Simulation summary

According to PET-MAD-S 1.6 (machine-learned potential), Sc2InN3 in No. 71 has a volume of 11.8 Å³/atom.

According to PET-MAD-S 1.6 (machine-learned potential), ZrTi2VC4 in Pmmm has a volume of 10.6 Å³/atom.

According to PBEsol+D3(BJ), CsCaBr2I in Pmma has a volume of 37.2 Å³/atom.

According to r²SCAN, ordered Cd0.25Hg0.75S0.25Te0.75 in No. 25 (+2.25% uniaxial strain along [100]) has a volume of 33.1 Å³/atom.

At the PBE+D3(BJ) level, zirconium disulphide (ZrS2) in No. 141 shows a volume of 22.8 Å³/atom.

At the optB88-vdW level, CrMoN2 in No. 166 (remark: not the ground state) shows a volume of 9.7 Å³/atom.

According to PBE+D3(BJ), TlGaSeTe in No. 187 has a volume of 30.2 Å³/atom.

At the GGA-PBE level, lead tin tetrafluoride (PbSnF4) in No. 166 shows a volume of 17.8 Å³/atom.

According to PBE+D3(BJ), cubic double perovskite Ba2AgO6I (at 9 GPa) has a volume of 14.3 Å³/atom.

According to PBE+U, BaFe2Ga2O7 in No. 15 has a volume of 15.9 Å³/atom.

According to GGA-PBE, BaCeNCl3 in No. 46 has a volume of 26.3 Å³/atom.

According to PET-MAD-S 1.6 (machine-learned potential), caesium silver bismuth bromide (Cs2AgBiBr6) in No. 225 has a volume of 36.4 Å³/atom.

At the PET-OMat-S (machine-learned potential) level, Ti2WNiSi4 in No. 6 shows a volume of 14.0 Å³/atom.

Experiment gives unstrained BiOBr (P4/nmm) a volume of 20.64 Å³/atom (diffraction). According to rev-vdW-DF2, PbFCl-type bismuth(III) oxybromide (+1.5% uniaxial strain along [100]) has a volume of 21.2 Å³/atom.

In the lab, CrBr3 (R-3) shows a volume of 25.74 Å³/atom (diffraction). At the rev-vdW-DF2 level, CrBr3 in R-3 shows a volume of 26.3 Å³/atom.

According to GGA-PBEsol, LiSbS2 in C2/c has a volume of 19.7 Å³/atom.

At the GGA-PBE level, ordered PbSe0.5Te0.5 in No. 166 shows a volume of 32.6 Å³/atom.

As measured, unstrained AlPO4 (P3121) has a volume of 12.89 Å³/atom (diffraction). According to GGA-PBEsol, α-aluminium orthophosphate (+1.5% uniaxial strain along [11-20]) has a volume of 13.3 Å³/atom.

When InSb (F-43m) at ambient pressure is measured, the volume is 33.85 Å³/atom (diffraction). According to PET-OMat-S+D3(BJ) (machine-learned potential), indium monoantimonide-I (at 8 GPa) has a volume of 30.6 Å³/atom.

At the PET-OMat-S (machine-learned potential) level, Mg3Li2Au in No. 164 (+0.75% biaxial strain in the (10-10) plane) shows a volume of 18.5 Å³/atom.

According to GGA-PBE, CuPt-ordered GaP0.5As0.5 in No. 160 (at 1 GPa) has a volume of 21.9 Å³/atom.

Experiment gives YTaO4 (P2/c) a volume of 12.25 Å³/atom (diffraction). According to RPBE, yttrium orthotantalate (YTaO4) in No. 115 has a volume of 12.0 Å³/atom.

At the r²SCAN level, TiMo in No. 166 (at 3 GPa) shows a volume of 15.9 Å³/atom.

According to GGA-PBE, Mg5Zn3O8 in R3m (-1% biaxial strain in the (0001) plane) has a volume of 9.7 Å³/atom.

According to GGA-PBEsol, Pb3ZrNb2O9 in No. 65 has a volume of 13.5 Å³/atom.

Experimentally, unstrained TiRu (Pm-3m) has a volume of 14.42 Å³/atom (diffraction). According to GGA-PBEsol, B2 TiRu in No. 221 (+2% uniaxial strain along [001]) has a volume of 14.3 Å³/atom.

In experiments on CuNbO3 (C2/m), the volume is 13.54 Å³/atom (diffraction). According to MACE-MPA-0+D3(BJ) (machine-learned potential), CuNbO3 in No. 167 has a volume of 11.4 Å³/atom.

At the GGA-PBEsol level, BVO4 in No. 65 shows a volume of 8.1 Å³/atom.

Measurements on SiC (P3m1) at ambient pressure find a volume of 10.35 Å³/atom (diffraction). According to CHGNet 0.3.0 (machine-learned potential), 14H-SiC in P3m1 (at 2.5 GPa) has a volume of 10.4 Å³/atom.

At the GGA-PBEsol level, Sc2YN3 in No. 164 shows a volume of 12.2 Å³/atom.

At the GGA-PBE level, Sn2Si4C5Ge in P3m1 (+1.5% biaxial strain in the (0001) plane) shows a volume of 14.4 Å³/atom.

At the PET-OMat-S+D3(BJ) (machine-learned potential) level, InGa2Al3As6 in No. 8 shows a volume of 23.7 Å³/atom.